Computed values

## CoAl2 (P-3m1)
GGA-PBEsol results
lattice constant a: 2.755 Å
lattice constant c: 6.067 Å
density: 4.701 g/cm³
mean distance to the nearest neighbour: 2.431 Å
shortest distance between two atoms: 2.431 Å

## InAlAsSb (P3m1), germanium dopant on an antimony site, 1/9 substitution
DFT-LDA results
lattice constant a: 4.224 Å
lattice constant c: 7.098 Å
mean distance from the doped site to its 4 nearest neighbours: 2.518 Å
change in volume per atom: -1.514 %

## Pt2Mo-type VNi2 (Immm)
GGA-PBE results
lattice constant a: 2.537 Å
lattice constant b: 3.564 Å
lattice constant c: 7.621 Å
density: 8.113 g/cm³
mean distance to the nearest neighbour: 2.525 Å
shortest distance between two atoms: 2.522 Å
expt.: a = 2.559, b = 3.549, c = 7.641 Å (diffraction, on the paper's own axes)

## TiPdAlAs (Pmn2_1), zinc dopant on a palladium site, 12.5% Zn doping
GGA-PBE results
lattice constant a: 3.570 Å
lattice constant b: 5.819 Å
lattice constant c: 6.608 Å
mean distance from the doped site to its 10 nearest neighbours: 2.865 Å
change in volume per atom: 0.380 %

## InGaZnO4 (R3m), Ge substituting for Ga, 1 in 4
DFT-LDA results
lattice constant a: 3.297 Å
lattice constant c: 25.50 Å
mean distance from the doped site to its 5 nearest neighbours: 1.864 Å
change in volume per atom: 1.203 %

## InGaAl2O6 (R3), N substituting for O (3-fold site), 16.7% N
GGA-PBE results
lattice constant a: 5.121 Å
lattice constant c: 13.56 Å
mean distance from the doped site to its 3 nearest neighbours: 2.001 Å
change in volume per atom: 2.137 %

## ordered Cd0.25Zn0.75O (P3m1)
GGA-PBEsol results
lattice constant a: 3.293 Å
lattice constant c: 10.89 Å

## AgMg2GaS4 (Pmn2_1)
r²SCAN results
lattice constant a: 8.074 Å
lattice constant b: 6.757 Å
lattice constant c: 6.485 Å
density: 3.327 g/cm³
mean distance to the nearest neighbour: 2.353 Å
mean distance from S to its 4 nearest neighbours: 2.436 Å

## Co2Ni2SiGe (Pm)
GGA-PBE results
lattice constant a: 5.063 Å
lattice constant b: 3.750 Å
lattice constant c: 7.154 Å
β of the conventional cell: 90.33 °

## TiOsP (P-62m), niobium dopant on a titanium site, 16.7% Nb doping
GGA-PBEsol results
lattice constant a: 6.203 Å
lattice constant c: 3.711 Å
mean distance from the doped site to its 15 nearest neighbours: 2.894 Å
change in volume per atom: 0.654 %

## SrInAl2Sb (P3m1)
GGA-PBEsol results
lattice constant a: 4.520 Å
lattice constant c: 7.813 Å

## MgZnSi2O6 (R3), indium dopant on a silicon site (site 1 of 2), 1/8 substitution
DFT-LDA results
lattice constant a: 4.798 Å
lattice constant c: 13.58 Å
mean distance from the doped site to its 6 nearest neighbours: 2.095 Å
change in volume per atom: 3.657 %

## SnC (tin carbide) (R3m)
GGA-PBEsol results
lattice constant a: 3.547 Å
lattice constant c: 35.76 Å

## ordered Sc0.5Al0.5N (P3m1), oxygen dopant on a nitrogen site (next to 3 Al and 1 Sc), 1/18 substitution
GGA-PBEsol results
lattice constant a: 3.313 Å
lattice constant c: 5.188 Å
mean distance from the doped site to its 4 nearest neighbours: 2.090 Å
change in volume per atom: 0.526 %

## ordered Hf0.5Zr0.5Se2 (P-3m1), chlorine dopant on a selenium site (site 4 of 4), 1/24 substitution
PBE+D3(BJ) results
lattice constant a: 3.713 Å
lattice constant c: 24.27 Å
mean distance from the doped site to its 3 nearest neighbours: 2.692 Å
change in volume per atom: -0.567 %

## InGa3SeS3 (P3m1)
PBE+D3(BJ) results
lattice constant a: 3.709 Å
lattice constant c: 15.87 Å
density: 4.384 g/cm³
mean distance to the nearest neighbour: 2.432 Å
mean distance from In to its 4 nearest neighbours: 2.525 Å

## ordered Zr0.5Ti0.5O2 (Pmc2_1)
GGA-PBEsol results
lattice constant a: 3.853 Å
lattice constant b: 9.356 Å
lattice constant c: 6.125 Å

## PtPdSi2 (Pmn21)
GGA-PBEsol results
lattice constant a: 3.559 Å
lattice constant b: 5.544 Å
lattice constant c: 5.966 Å
density: 10.09 g/cm³
mean distance to the nearest neighbour: 2.423 Å
shortest distance between two atoms: 2.414 Å

## La2O3 (lanthanum oxide) (C2/m), chlorine dopant on an oxygen site (4-fold site), -2.4% (10-10) epitaxial strain, dopant fraction 1/24
DFT-LDA results
lattice constant a: 7.151 Å
lattice constant b: 3.792 Å
lattice constant c: 5.806 Å
mean distance from the doped site to its 4 nearest neighbours: 2.724 Å
change in volume per atom: 3.342 %

## ordered Ge0.5Si0.5O2 (C222_1)
GGA-PBE results
lattice constant a: 7.179 Å
lattice constant b: 7.186 Å
lattice constant c: 7.119 Å
density: 2.979 g/cm³
mean distance to the nearest neighbour: 1.655 Å
shortest distance between two atoms: 1.634 Å

## rutile TiO2 (P42/mnm)
GGA-PBEsol results
lattice constant a: 4.594 Å
lattice constant c: 2.943 Å
expt.: a = 4.593, c = 2.961 Å (rutile)

## AgCoO2 (silver cobalt oxide) (P6_3/mmc), zinc dopant on a cobalt site, 25% Zn doping
GGA-PBE results
lattice constant a: 2.935 Å
lattice constant c: 24.75 Å
mean distance from the doped site to its 6 nearest neighbours: 2.038 Å
change in volume per atom: 2.724 %

## HfTiTa2Nb2C6 (P3m1)
GGA-PBEsol results
lattice constant a: 3.147 Å
lattice constant c: 15.39 Å

## ordered Sb2Se0.5Te2.5 (P1)
PBE+D3(BJ) results
lattice constant a: 4.231 Å
lattice constant b: 7.327 Å
lattice constant c: 10.17 Å